Simulation summary

PBEsol+DMFT run on Co5Ge in No. 164, at 5 GPa finished: theoretical bandgap energy = 0.00 eV
DFT-HSE06 run on Rb2NaZnF6 in No. 139, on the lattice of K2NaZnF6 finished: theoretical bandgap energy = 0.00 eV
BEEF-vdW run on BaSeP2O8 in C2/m, -4.5% biaxial strain in the (001) plane, other dimensions held finished: theoretical bandgap energy = 3.00 eV
DFT-PBEsol run on LiMgPtBi in F-43m, on the lattice of LiMgPtSb finished: theoretical bandgap energy = 0.00 eV
DFT-HSE06 run on AuAsSe in No. 11 finished: theoretical bandgap energy = 0.00 eV
DFT-HSE06 run on Ba6Re2N6O in No. 148, +0.8% biaxial strain in the (0001) plane finished: theoretical bandgap energy = 0.00 eV
HSE06+D3(BJ) run on KrF3 in No. 14 finished: theoretical bandgap energy = 4.47 eV
HSEsol run on Sc2SbTe in No. 59 finished: theoretical bandgap energy = 0.00 eV
SG4 run on Mg2ScAs2 in No. 164, -2% biaxial strain in the (10-10) plane finished: theoretical bandgap energy = 0.00 eV
GFN1-xTB (tight binding) run on 2H-niobium(IV) sulfide, +1.5% biaxial strain in the (0001) plane (remark: doubtful: it relaxed to a cell whose proportions differ from the given one's by over 8%) finished: theoretical bandgap energy = 0.00 eV [measured: unstrained NbS2 (2H, P63/mmc): band gap 0 eV (a metal, no gap)]
DFT (LDA) run on mercury dibromide (HgBr2) in No. 36, at 3 GPa finished: theoretical bandgap energy = 1.41 eV [measured: HgBr2 (Cmc21) at ambient pressure: band gap 3.6 eV (diffuse reflectance)]
DFT-PBEsol run on BaCaCuZn4Ge3 in No. 115, +3% biaxial strain in the (001) plane, other dimensions held finished: theoretical bandgap energy = 0.00 eV
WC run on V5Pt in C2/m finished: theoretical bandgap energy = 0.00 eV
DFT-HSE06 run on Ti2SeS in No. 164 finished: theoretical bandgap energy = 0.00 eV
DFT (LDA) run on VMo2TaTe8 in No. 156 finished: theoretical bandgap energy = 0.00 eV
DFT-HSE06 run on TaRh2Al5 in No. 139, at 6 GPa finished: theoretical bandgap energy = 0.00 eV
DFT-HSE06 run on HgAl2Po4 in I-4, +3% biaxial strain in the (001) plane, other dimensions held finished: theoretical bandgap energy = 0.79 eV
DFT-HSE06 run on WNiP in No. 189 finished: theoretical bandgap energy = 0.00 eV
DFT-HSE06 run on ScAuAl in No. 190, -0.8% biaxial strain in the (10-10) plane finished: theoretical bandgap energy = 0.00 eV
r2SCAN+D3(BJ) run on Nb3VSe10 in No. 6 (remark: doubtful: the gap is so narrow that the bands may be crossed or inverted) finished: theoretical bandgap energy = 0.02 eV
B3LYP run on caesium lead triiodide (CsPbI3) in No. 63, +0.8% biaxial strain in the (001) plane finished: theoretical bandgap energy = 3.49 eV
vdW-DF-cx run on Mg2Cd2ZnS5 in No. 44 finished: theoretical bandgap energy = 1.92 eV
DFT-r2SCAN run on Sr5CaCd4 in No. 123, -1% biaxial strain in the (001) plane finished: theoretical bandgap energy = 0.00 eV
DFT-HSE06 run on Nb15Co in No. 65 finished: theoretical bandgap energy = 0.00 eV
DFT-HSE06 run on CuTi4Al5 in No. 123, +0.75% shear strain between [001] and [110] finished: theoretical bandgap energy = 0.00 eV
DFT-HSE06 run on Cu3AsS4 in No. 215 finished: theoretical bandgap energy = 0.00 eV [measured: Cu3AsS4 (enargite, Pmn21): band gap 1.28 eV]
DFT (LDA) run on Sr2Rh2Ru in No. 71 finished: theoretical bandgap energy = 0.00 eV
TASK run on wurtzite magnesium telluride in No. 186 finished: theoretical bandgap energy = 4.79 eV [measured: band gap 3.49 eV (β, wurtzite, direct)]
HSE06+D3 run on C16H24F4CuN2 in No. 5 finished: theoretical bandgap energy = 4.37 eV
GLLB-SC run on CuAlSSe in No. 24, +3% biaxial strain in the (010) plane finished: theoretical bandgap energy = 2.94 eV
rev-vdW-DF2 run on SnSb2Te4 in No. 166, +1.5% uniaxial strain along [1-100], other dimensions held (remark: doubtful: the gap is so narrow that the bands may be crossed or inverted) finished: theoretical bandgap energy = 0.07 eV
SOGGA11 run on C6F4I2 in No. 14, at 1 GPa finished: theoretical bandgap energy = 3.25 eV